crystal  symmetry  system  measured  functional  remark  result
HfSiC2  P3m1  (11-20) surface, 8.3 Å film  -  LDA  -  specific surface energy 1.7 J/m2
InBAlAs3(100)  Imm2, #44  7.6 Å thick layer  -  revPBE+D3(BJ)  -  workfunction 4.4 eV
palladium nickel silicide (PdNiSi2)  -  slab cut parallel to the (010) plane, ~11 Å thick, indexed on the ordered crystal's axes  -  PBEsol  -  average DOS within approximately ±0.2 eV of the Fermi level 0.338 states/eV per atom
alpha-GeSe  Pnma  sheet, 1 layer  -  LDA  doubtful  electron effective mass 0.20 m_e
TiMoN2  P-6m2  -  -  PBEsol  -  atomic volume 10 A^3/atom
titanium vanadium oxide (TiVO4)  Cmmm, #65  (100) surface plane, 12.8 Å thick layer  -  r2SCAN+D3(BJ)-ATM  -  ionization potential 6.1 eV
LiPSe2  Cc, #9  Li_P^{0} defect, (100) biaxial strain ε = +2.4% (indexed on the ordered crystal's axes), 32 atoms per cell, elemental reference states  -  PBE  -  formation energy -0.2 eV
AgP2SbSe6  C2, #5  -  -  LDA  -  computed lowest direct band-gap energy E_dir 0.954 eV
wurtzite AlN(10-10)  -  8.1 Å thick layer  AlN (P63mc): ionisation energy = 9.5 eV (air-exposed epitaxial film, unchanged after sputter and anneal, synchrotron ARUPS)  HSE06  -  ionization potential 6.4 eV
Sr2PdO3  Immm  (001) surface, 12.7 Å film  -  r²SCAN  -  ionization potential 3.0 eV
W2SiGe  Pmm2, #25  V_W^{0} defect (next to 2 Ge and 4 Si), 32-atom supercell, elemental reference states  -  MACE-MPA-0 (machine-learned potential)  -  formation energy 0.6 eV
indium aluminum nitride (In2AlN3)  P3m1, #156  -  -  HSEsol  -  computed maximum gap around the Fermi energy 1.363 eV; computed E_LUMO − E_HOMO 1.363 eV
Ti-Cu-Ga compound TiCu6Ga  P4/mmm, #123  Hg_Ga defect, sublattice concentration 1/4  -  rev-vdW-DF2  doubtful: it includes the strain energy of another functional's geometry  energy of substitution 0.9 eV
InGaAl2As2Sb2  Pm, #6  -  -  PBE  -  formation energy per atom -0.2 eV per atom
Al3As2Sb(11-20)  P3m1, #156  6.2 Å thick layer  -  r2SCAN+rVV10  doubtful: it includes the strain energy of another functional's geometry  specific surface energy 0.9 J/m2
Hf5S8Se2  P-3m1, #164  -  HfS1.6Se0.4 (alloy, P-3m1): band gap = 1.73 eV (300 K, optical absorption edge)  r2SCAN+rVV10  -  computed maximum gap around the Fermi energy 0.723 eV; computed E_LUMO − E_HOMO 0.723 eV